Simulation summary

HSEsol predicts that Tl2TeBr6 [P4/mnc] has a cell volume per atom of 32.4 A^3/atom. When it is measured, the volume is 33.10 Å³/atom (diffraction).
LDA predicts that thenardite-type cadmium orthosilicate has a cell volume per atom of 12.0 A^3/atom.
LDA predicts that Ga₃Rh [P4₂/mnm] has a cell volume per atom of 16.6 A^3/atom. Experimentally, Ga3Rh (Cmc21) has a volume of 15.56 Å³/atom (diffraction).
PBE predicts that Na2Ta4O11 [R-3c] has a cell volume per atom of 12.3 A^3/atom. When it is measured, the volume is 11.99 Å³/atom (diffraction).
r2SCAN gives ytterbium(II) telluride [Fm-3m] a cell volume per atom of 30.9 A^3/atom. Experimentally, it has a volume of 32.31 Å³/atom (diffraction).
r2SCAN predicts that Ga4SnS7 [Pc] has a cell volume per atom of 23.5 A^3/atom. In the lab, Ga4SnS7 (Pc) shows a volume of 22.91 Å³/atom (293 K, diffraction).
MS2 predicts that marcasite-type RuAs2 [Pnnm] has a cell volume per atom of 16.5 A^3/atom. When it is measured, the volume is 16.61 Å³/atom (diffraction).
rVV10 gives zircon-type yttrium vanadate a cell volume per atom of 13.7 A^3/atom. As measured, YVO4 (I41/amd) has a volume of 13.28 Å³/atom (diffraction).
r²SCANh gives boron subphosphide [R-3m] a cell volume per atom of 8.7 A^3/atom.
SCAN predicts that KSb [P21/c] has a cell volume per atom of 38.1 A^3/atom. As measured, KSb (P21/c) has a volume of 37.39 Å³/atom (diffraction).
PBE0 gives MgBr2 [P-3m1] a cell volume per atom of 30.7 A^3/atom.
AM05 gives V₂ZnBa₂O₈ [P2₁/c] a cell volume per atom of 15.2 A^3/atom. In the lab, it shows a volume of 15.12 Å³/atom (diffraction).
PET-OMATPES (a learned potential that was trained on r²SCAN), at its own relaxed structure and not DFT's predicts that magnesium tetraboride [Pnma] has a cell volume per atom of 8.9 A^3/atom. In the lab, it shows a volume of 9.04 Å³/atom (diffraction).
SCAN predicts that Fe2P-type Pt₂Ge has a cell volume per atom of 15.1 A^3/atom.
RPBE predicts that rhombohedral bismuth triselenide (remark: it relaxed far from the starting structure) has a cell volume per atom of 37.5 A^3/atom. Experiment gives Bi2Se3 (R-3m) a volume of 28.38 Å³/atom (diffraction).
PBE+D3 gives ZnCs₂Ge₃Te₈ [P2₁2₁2₁] a cell volume per atom of 35.1 A^3/atom. As measured, it has a volume of 35.86 Å³/atom (293 K, diffraction).
PBE+D3 predicts that mercury dichloride [Pnma] has a cell volume per atom of 27.7 A^3/atom. Experimentally, it has a volume of 27.37 Å³/atom (diffraction).
r²SCANh gives tetragonal BiOBr [P4/nmm] a cell volume per atom of 21.8 A^3/atom. In experiments on it, the volume is 20.64 Å³/atom (diffraction).
PBE+U predicts that VLaI₅O₁₆ [P2₁/c] has a cell volume per atom of 16.2 A^3/atom. When it is measured, the volume is 15.52 Å³/atom (293 K, diffraction).
rVV10 predicts that palladium monohydride [Fm-3m] has a cell volume per atom of 9.1 A^3/atom. In the lab, it shows a volume of 8.52 Å³/atom (diffraction).
vdW-DF2 gives PbLi₂GeS₄ [I-42m] a cell volume per atom of 23.0 A^3/atom.
vdW-DF3-opt2 predicts that Sn₅Ba [P6/mmm] has a cell volume per atom of 29.9 A^3/atom.
HSE06 predicts that 1T-TiS2 [P-3m1] has a cell volume per atom of 21.8 A^3/atom. Experiment gives TiS2 (P-3m1) a volume of 19.14 Å³/atom (diffraction).
vdW-DF2 gives chalcopyrite silver aluminum ditelluride a cell volume per atom of 34.1 A^3/atom. As measured, AgAlTe2 (I-42d) has a volume of 29.31 Å³/atom (diffraction).
LDA gives CaTi2O4-type magnesium chromite a cell volume per atom of 8.8 A^3/atom. In experiments on MgCr2O4 (Fd-3m), the volume is 10.33 Å³/atom (diffraction).
revPBE+D3 predicts that In₂Na₂GeS₆ [Cc] has a cell volume per atom of 24.2 A^3/atom. Experiment gives it a volume of 25.07 Å³/atom (293 K, diffraction).
rev-vdW-DF2 predicts that Ni3TeO6 [R3] has a cell volume per atom of 10.5 A^3/atom. In the lab, it shows a volume of 10.34 Å³/atom (diffraction).
HSEsol predicts that AgZr₂ [I4/mmm] has a cell volume per atom of 20.8 A^3/atom. Measurements on AgZr2 (I4/mmm) find a volume of 21.08 Å³/atom (diffraction).
r²SCAN+D3 predicts that AlHfAu₂ [Fm-3m] has a cell volume per atom of 17.5 A^3/atom.
MS2 gives RbBO2 [R-3c] a cell volume per atom of 16.1 A^3/atom. Measurements on it find a volume of 16.12 Å³/atom (293 K, diffraction).
vdW-DF3-opt2 predicts that iridium disulphide [Pnma] has a cell volume per atom of 16.8 A^3/atom. As measured, IrS2 (Pnma) has a volume of 16.54 Å³/atom (diffraction).
vdW-DF3-opt2 gives Re₃B [Cmcm] a cell volume per atom of 12.4 A^3/atom. Experiment gives it a volume of 12.21 Å³/atom (diffraction).